Calculated properties

SrN2 (I4/mmm)
functional: r2SCAN+rVV10
cell volume per atom: 15.0 Å³/atom

La2YMg (Pmmm, #47)
functional: rev-vdW-DF2
cell volume per atom: 32.0 Å³/atom

In5AlSb6 (P3m1, #156)
functional: PET-MAD-S 1.6 (machine-learned potential)
cell volume per atom: 34.0 Å³/atom

HfZrN (Pmn2_1, #31)
functional: DFT-HSE06
cell volume per atom: 15.6 Å³/atom

InGa4PBi4 (R3m, #160)
functional: DFT-PBEsol
cell volume per atom: 30.5 Å³/atom

In2Al4P3Sb3 (P3m1, #156), ε_biax = -1% in the (11-20) plane
functional: DFT-r2SCAN
cell volume per atom: 26.2 Å³/atom

HfTaCN (Pmma, #51)
functional: PET-MAD-S 1.6 (machine-learned potential)
cell volume per atom: 11.4 Å³/atom

SrBe2P2 (I4/mmm, #139)
functional: DFT-HSE06
cell volume per atom: 16.7 Å³/atom

ZrNi2As2 (I4/mmm, #139)
functional: DFT-HSE06
cell volume per atom: 14.7 Å³/atom

HgZn4Te5 (I-4m2)
functional: DFT-r2SCAN
cell volume per atom: 29.9 Å³/atom

Nb4Pd (Fmmm, #69)
functional: PET-MAD-S 1.6 (machine-learned potential)
cell volume per atom: 17.4 Å³/atom

AuCd2InS4 (I-42m)
functional: DFT-r2SCAN
cell volume per atom: 24.8 Å³/atom

ordered V2In0.5Ga0.5 (C2/m, #12)
functional: optB88-vdW
cell volume per atom: 15.2 Å³/atom

MnPt2 (Immm, #71)
functional: PET-OMat-S (machine-learned potential)
remark: not the ground state
cell volume per atom: 15.0 Å³/atom

SrCaF2 (R-3m)
functional: PET-MAD-S 1.6 (machine-learned potential)
cell volume per atom: 23.0 Å³/atom

ordered Al0.25In0.25Ga0.5P0.75As0.25 (Cm, #8)
functional: DFT (LDA)
cell volume per atom: 21.5 Å³/atom

Sr2PdLiN (P4/mmm)
functional: HSE12
cell volume per atom: 21.5 Å³/atom

RbYS2 (P-3m1, #164)
functional: MS2
cell volume per atom: 27.6 Å³/atom
observed: RbYS2 (R-3m): volume = 26.95 Å³/atom (302 K, diffraction)

TaNb3C3 (R3m)
functional: DFT-PBEsol
cell volume per atom: 12.2 Å³/atom

Ni2AgAl3 (Cmmm, #65)
functional: GAM
cell volume per atom: 13.6 Å³/atom

Mn2As (P4/nmm, #129)
functional: DFT-HSE06
cell volume per atom: 17.8 Å³/atom
observed: volume = 14.86 Å³/atom (diffraction)

HfReSi (P-62m, #189)
functional: PET-OMAD-S (machine-learned potential)
cell volume per atom: 15.5 Å³/atom

PbGeAs2 (I-42d, #122)
functional: DFT-PBEsol
cell volume per atom: 25.3 Å³/atom

Mg3Hf4Zr2 (P-1, #2), external pressure of 1 GPa
functional: SG4
cell volume per atom: 22.1 Å³/atom